formula & space group & system & functional & remark & result & measured \\
\hline
germanium & #63 & - & GFN1-xTB (tight binding) & - & Debye temperature from elastic wave velocities 264.8 K & Ge (Fd-3m): Debye temperature 362 K (value at 0 K) \\
ScAl$_3$O$_6$ & #8 & - & SevenNet-l3i5 (machine-learned potential) & - & lowest optical phonon frequency at Γ (imaginary shown as negative) 140.8 cm-1 & - \\
L12 Ag3Mg & Pm-3m & - & r²SCAN & doubtful & Fermi-surface average of v$_F$ 12.79 10⁵ m/s & - \\
4H-Ag & P63/mmc & +2.4% biaxial strain in the (0001) plane & DFT-LDA & - & calculated bandgap energy 0.0 eV & unstrained Ag (Fm-3m): band gap 0 eV (a metal, no gap) \\
K$_2$TaNbO$_6$ & #38 & - & DFT-LDA & - & calculated bandgap energy 1.8 eV & KTa0.5Nb0.5O3 (alloy): band gap 3.6 eV \\
Li3Cd & Fm-3m & on the lattice of Li3Pt & GGA-PBE & without LO-TO splitting & top zone-centre optical mode 452 cm-1 & - \\
K2NaAlF6 & Fm-3m & - & GGA-PBEsol & without LO-TO splitting & top zone-centre optical mode 583 cm-1 & highest zone-centre phonon 590 cm⁻¹ (infrared band) \\
bismuth oxytelluride & #139 & - & MACE-MPA-0 (machine-learned potential) & - & average volume per atom 21 Å^3/atom & - \\
NiCuAl & #156 & - & GGA-PBE & - & average volume per atom 13 Å^3/atom & - \\
Cr4GaAlC2 & P-6m2 & - & GGA-PBEsol & - & density of states N(E) averaged over approximately E$_F$ ± 0.2 eV 0.792 states/eV per atom & - \\
AuLi5Cl6 & R3 & - & GGA-PBE & - & average volume per atom 22 Å^3/atom & - \\
TaSiC$_2$ & #156 & P3m1 order with 38% unlike pairs & GGA-PBE & - & density of states N(E) averaged over approximately E$_F$ ± 0.4 eV 0.324 states/eV per atom; relative energy taking the P3m1 atomic ordering with 25% unlike-species pairs as zero 49.92 meV atom⁻¹ & - \\
SiO2 & P6422 & +1.5% uniaxial strain along [1-100], other dimensions held & GGA-PBEsol & - & strain energy per atom 1.695 meV atom⁻¹; tension-positive uniaxial stress 2.962 GPa & - \\
CaZn$_2$S$_2$Se & #156 & - & mBJ & - & CBM effective mass 0.28 m_0 & - \\
MoCl6 & Im-3m & - & rev-vdW-DF2 & - & calculated bandgap energy 1.2 eV & - \\
VFeSb & #216 & - & MS2 & - & CBM effective mass 0.62 m_0 & - \\